compound	symmetry	system	functional	remark	result	experimental value
BaMgAu$_{2}$In$_{2}$	P$\bar{3}$m1, trigonal	-	HSEsol	-	min. optical phonon freq. at Γ (imag. as negative) 43.06 1/cm	-
Sr$_{2}$ThLi$_{2}$Se$_{5}$	C2/m, monoclinic	at the lattice parameters of Sr$_{2}$ThLi$_{2}$S$_{5}$	DD-RSH-CAM	-	calculated direct band gap 2.356 eV	-
Ca3SiO	Imma	+1% biaxial strain in the (001) plane	PET-MAD-S 1.6 (machine-learned potential)	-	min. optical phonon freq. at Γ (imag. as negative) -32.34 1/cm	-
MgCdS$_{2}$	Pc, monoclinic	-	DFT-PBEsol	-	cell volume per atom 22.5 A^3/atom	-
CaNiCu$_{2}$	R3m, rhombohedral	-	DFT (LDA)	-	DOS near E$_{F}$ (about ±0.2 eV) 0.431 states/eV per atom; average band velocity magnitude at E$_{F}$ 5.712 10⁵ m/s	-
Sr$_{2}$CaSe$_{3}$	P$\bar{3}$m1, trigonal	-	DFT-HSE06	-	heat of formation -2.24 eV atom⁻¹	-
CaPbCl4	P4/mmm	-	DFT-r2SCAN	-	calculated direct band gap 4.439 eV	-
Sc$_{2}$SbAsO$_{6}$	R3m, rhombohedral	(10$\bar{1}$0)-plane biaxial strain: +0.8%	PET-OMat-S+D3(BJ) (machine-learned potential)	without LO-TO splitting	maximum zone-center phonon frequency (no LO-TO splitting) 736 1/cm	-
Al$_{3}$P$_{2}$Sb	I$\bar{4}$m2, tetragonal	uniaxially strained by +2% along [001], zero transverse strain	WC	-	calculated direct band gap 1.143 eV	-
NbMo$_{2}$Si$_{6}$	C222, orthorhombic	(001)-plane biaxial strain: -1%	SevenNet-0 (machine-learned potential)	without LO-TO splitting	maximum zone-center phonon frequency (no LO-TO splitting) 366 1/cm	-
Ag$_{3}$C$_{3}$N$_{3}$TeS$_{2}$	Cm, monoclinic	-	DFT (LDA)	-	calculated energy gap 1.95 eV	-
PbCd$_{2}$ZnSe$_{4}$	Pm, monoclinic	(001)-plane biaxial strain: +2.4%	DFT-HSE06	-	lattice parameter along the a axis 7.627 Å; b 4.366 Å; unit cell dimension c 7.205 Å; crystal density 5.646 g/cm³; average nearest-neighbour interatomic distance 2.609 Å; distance from zinc to the closest atom in its first coordination shell 2.447 Å	-
Sc$_{2}$Cd	P6$_{3}$/mmc, hexagonal	-	SevenNet-l3i5 (machine-learned potential)	-	cell volume per atom 23.3 A^3/atom	-
LaAuPd$_{2}$	R3m, rhombohedral	-	revTPSS	-	calculated energy gap 0.00 eV	-
W3Ni2	C2/m	-	DFT-HSE06	-	cell volume per atom 13.6 A^3/atom	-
Cd$_{2}$SnPbGe$_{2}$P$_{2}$As$_{2}$	P1, triclinic	-	AM05	-	DOS near E$_{F}$ (about ±0.4 eV) 0.143 states/eV per atom	-
NaInSe$_{2}$	I$\bar{4}$2d, tetragonal	-	DFT-r2SCAN	-	crystal density 4.041 g/cm³; average nearest-neighbour interatomic distance 2.667 Å; lattice parameter along the a axis 6.754 Å; unit cell dimension c 10.66 Å; mean bond length at the In site for 4-fold coordination 2.594 Å	-
In$_{2}$P$_{2}$S$_{2}$Te$_{5}$Se	P1, triclinic	uniaxially strained by +1% along [010], zero transverse strain	DFT-r2SCAN	-	strain energy E$_{s}$ 0.360 meV per atom; applied uniaxial stress (σ > 0 for tension) 0.347 GPa	-
MgHfPd2	Fm-3m	+1% biaxial strain in the (111) plane	DFT-PBEsol	-	min. optical phonon freq. at Γ (imag. as negative) 95.68 1/cm	-
RbKAlF$_{5}$	Pmmm, orthorhombic	-	DFT-r2SCAN	-	lattice parameter along the a axis 3.719 Å; b 5.878 Å; unit cell dimension c 6.225 Å; crystal density 3.008 g/cm³; average nearest-neighbour interatomic distance 2.065 Å	-
Ba$_{2}$HfSe$_{4}$	I4/mmm, tetragonal	-	PET-OMAD-S+D3(BJ) (machine-learned potential)	-	VRH shear modulus G 25.97 GPa; Young's modulus (Voigt–Reuss–Hill average) 67.56 GPa; c$_{11}$ 123.4 GPa; c$_{12}$ 20.38 GPa; c$_{13}$ 27.75 GPa; c$_{33}$ 110.3 GPa	-
Sc$_{4}$YAl$_{3}$N$_{8}$	R3m, rhombohedral	-	N12	-	cell volume per atom 10.3 A^3/atom	-
CuPt-ordered GaAlAs$_{2}$	R3m, rhombohedral	-	GW (G0W0@HSE06)	-	calculated energy gap 2.13 eV	-
Hf$_{2}$ZrS$_{2}$Te$_{2}$Se$_{2}$	C2/m, monoclinic	-	rVV10	-	heat of formation -1.25 eV atom⁻¹	-
AgIr$_{7}$	P4/mmm, tetragonal	(110)-plane biaxial strain: -1.5%	DFT-r2SCAN	-	lattice parameter along the a axis 2.721 Å; unit cell dimension c 15.47 Å; crystal density 21.08 g/cm³; average nearest-neighbour interatomic distance 2.661 Å; distance from iridium to the closest atom in its first coordination shell 2.627 Å; distance from Ir to its farthest first-shell neighbor 2.867 Å	-
Zr$_{3}$SiO	Cmcm, orthorhombic	-	rSCAN	-	calculated energy gap 0.00 eV	-
InC3O6H3	R3m	-	DFT-r2SCAN	doubtful	directional harmonic mean hole mass ⟨1/m$_{h}$*⟩⁻¹ 1.617 mₑ	-
BaSrPd$_{2}$As$_{2}$	P$\bar{3}$m1, trigonal	-	MACE-MPA-0 (machine-learned potential)	-	heat of formation -0.96 eV atom⁻¹	-
CsRb$_{2}$TaPo$_{4}$	I$\bar{4}$2m, tetragonal	-	r²SCANh	-	calculated direct band gap 1.866 eV	-
L12 TiCo3	Pm-3m	-	MS-PBEl	doubtful	DOS near E$_{F}$ (about ±0.2 eV) 0.573 states/eV per atom; average band velocity magnitude at E$_{F}$ 3.058 10⁵ m/s; spin polarization around the Fermi energy -90.96 %; largest single-site spin moment (m$_{max}$) 1.237 Bohr magnetons	-
Co$_{2}$Al$_{3}$	I4/mmm, tetragonal	-	rSCAN	doubtful: it includes the strain energy of another functional's geometry	heat of formation -0.49 eV atom⁻¹	-
silver tantalate	C2/m, monoclinic	(010)-plane biaxial strain: -1.6%	DFT-PBEsol	-	static dielectric constant ε$_{0}$ 14.5	unstrained AgTaO3 (R3c): static permittivity = 150 (powder, dielectric measurement at 1 MHz)